First-principles data

At the DFT (PBEsol) level, trigonal ordered Ge0.25Si0.75C [P3m1] (at the lattice parameters of PbSi3C4) shows a bulk modulus of 129 GPa.
At the SevenNet-l3i5 (machine-learned potential) level, monoclinic TaNb2TiO8 [Pm] shows a bulk modulus of 189 GPa.
At the MACE-MPA-0 (machine-learned potential) level, tetragonal CuS [P4_2/mmc] shows a bulk modulus of 71 GPa.
According to DFT (PBE), tetragonal AgZnPt2 [P4/mmm] has a bulk modulus of 172 GPa.
According to PET-OMAD-S (machine-learned potential), TlGaBiI [P63mc] has a bulk modulus of 27 GPa.
According to MACE-MPA-0 (machine-learned potential), Ag5Cl4Br [C2/m] has a bulk modulus of 41 GPa.
At the PET-OMat-S (machine-learned potential) level, rhombohedral Al10CuTa [R-3] shows a bulk modulus of 92 GPa.
According to PET-OMat-S (machine-learned potential), W [Im-3m] has a bulk modulus of 293 GPa. In the lab, W (Im-3m) shows a bulk modulus of 312 GPa.
According to SevenNet-l3i5 (machine-learned potential), NaLaTa2O6 [P4/mmm] has a bulk modulus of 187 GPa.
According to DFT (PBEsol), orthorhombic HgSO4 [Pmn2_1] has a bulk modulus of 64 GPa.
At the MACE-MPA-0 (machine-learned potential) level, monoclinic Al4Ag3LiO8 [C2] shows a bulk modulus of 95 GPa.
At the PET-OMat-S (machine-learned potential) level, tetragonal Ru4AlTaTi2 [P4/mmm] shows a bulk modulus of 211 GPa.
At the MACE-MPA-0 (machine-learned potential) level, rhombohedral AlTiO3 [R3c] shows a bulk modulus of 197 GPa.
At the PET-OMat-S (machine-learned potential) level, hexagonal NbP [P-6m2] shows a bulk modulus of 184 GPa. As measured, NbP (I41md) has a bulk modulus of 207 GPa (synchrotron XRD in a diamond anvil cell).
According to DFT (PBEsol), monoclinic AlYN2 [C2/m] has a bulk modulus of 129 GPa.
At the PBE+D3(BJ) level, rhombohedral ordered In0.5Ga0.5S [R3m] (at the lattice parameters of InGaSe2) shows a bulk modulus of 12 GPa.